DFT results

Within DFT-r2SCAN, NiAuIn4 (#123) is found to have a reflectance at 589 nm of 57.23 %, a refractive index at 589 nm of 3.375, an extinction coefficient at 589 nm of 3.525, a refractive index at 193 nm of 0.729 and an extinction coefficient at 193 nm of 1.793.
Within PET-MAD-S 1.6+D3(BJ) (machine-learned potential), AlGaNb2O8 (Cm) (-0.5% uniaxial strain along [001]) is found to have a volume of 12.0 Å³/atom.
Within DFT-r2SCAN, Ca2NbO3 (#71) (in the unit cell of Ca2VO3) (remark: doubtful: a missing or small moment may come from starting with too little spin, or none) is found to have a density of states within about 0.4 eV of the Fermi level of 0.470 states/eV per atom.
Ga6AlSb3As4 (#44) was studied in PET-MAD-S 1.6 (machine-learned potential), where its formation energy equals -0.36 eV/atom.
Within DFT (LDA), Pt7Al (#225) (remark: doubtful: it includes the strain energy of another functional's geometry) is found to have a formation energy of -0.33 eV/atom.
HfZr2Pt4As4 (#6) was studied in DFT-r2SCAN, where its reflectance at 589 nm equals 48.68 %, its refractive index at 589 nm equals 4.025, its extinction coefficient at 589 nm equals 2.474, its refractive index at 193 nm equals 2.085 and its extinction coefficient at 193 nm equals 1.983.
Within PET-OMat-S (machine-learned potential), Pb2MgSbP (#36) is found to have a formation energy of -0.11 eV/atom.
LiCuZnHfS4 (#16) (-1% [010] uniaxial strain) was studied in DFT-PBEsol, where its volume equals 19.9 Å³/atom.
Nb4N5 (#87) was studied in r2SCAN-L, where its density of states within about 0.2 eV of the Fermi level equals 0.216 states/eV per atom.
Sn4Se5S3 (Pm) was studied in rev-vdW-DF2 (remark: doubtful), where its mean electron effective mass equals 0.50 m_e.
Within DFT-PBEsol, LaPt2Ga (P63/mmc) is found to have a formation energy of -0.97 eV/atom.
NbW2 (#227) was studied in r2SCAN-L, where its density of states within about 0.2 eV of the Fermi level equals 1.101 states/eV per atom.
Sc3InAlN5 (#160) was studied in PET-MAD-S 1.6 (machine-learned potential), where its elastic constant C44 equals 124.2 GPa, its Poisson's ratio (Hill average) equals 0.231, its longitudinal speed of sound in a polycrystal equals 8.628 km/s, its transverse speed of sound in a polycrystal equals 5.101 km/s and its elastic Debye temperature equals 758.0 K.
Cd2ZnS2Te (P3m1) (+1.5% uniaxial strain along [1-100]) was studied in DFT-PBEsol, where its energy relative to the unstrained cell equals 0.647 meV/atom and its uniaxial stress, positive in tension equals 0.682 GPa.
Within DFT-r2SCAN, wolframite-type zinc molybdenum oxide is found to have a volume of 10.9 Å³/atom. Measurements on ZnMoO4 (P-1) find a volume of 14.27 Å³/atom (diffraction).
pyrite-type PbO2 (Pa-3) (+1% biaxial strain in the (001) plane) was studied in WC, where its volume equals 13.6 Å³/atom. In the lab, unstrained PbO2 (P42/mnm) shows a volume of 13.88 Å³/atom (diffraction).
Within MACE-MPA-0 (machine-learned potential), BaSrCo4O8 (P-3) (+1.5% uniaxial strain along [0001]) is found to have an energy relative to the unstrained cell of 1.060 meV/atom and a uniaxial stress, positive in tension of 1.538 GPa.
C4Br2F6Te (C2/c) (at 4.5 GPa) was studied in vdW-DF2, where its hole mass (harmonic mean over directions) equals 1.535 m_e.
Within DFT-HSE06, hexagonal uranium disilicide (+3% biaxial strain in (10-10), no Poisson relaxation) is found to have a density of states within about 0.2 eV of the Fermi level of 0.499 states/eV per atom, a spin polarisation near the Fermi level of 21.25 %, a largest spin moment on one atom of 1.993 μB, an energy relative to the unstrained cell of -42.05 meV/atom and a mean in-plane stress, positive in tension of 6.160 GPa.
Within DFT-HSE06, HfWSi (P-62m) is found to have a density of states within about 0.2 eV of the Fermi level of 0.644 states/eV per atom.
Sc2HfTiRu2Co2 (P4mm) (+3.38% shear strain between [001] and [110]) was studied in PBEsol+DMFT, where its largest lasting moment of a d shell in the paramagnet equals 0.262 μB, its largest instantaneous moment of a d shell equals 1.577 μB and its mass enhancement of the quasiparticles equals 1.418.
Within DFT-HSE06, Mg4ZnCdS6 (C2) is found to have a computed smallest direct gap of 2.360 eV and a median energy of the optical transitions of 7.259 eV.
Within DFT-r2SCAN, Ga2InPAs2 (#44) is found to have a mean electron effective mass of 0.06 m_e.
Within MS-PBEl, Zr6CrAs2 (#189) (under 5 GPa) is found to have a density of states within about 0.2 eV of the Fermi level of 0.779 states/eV per atom.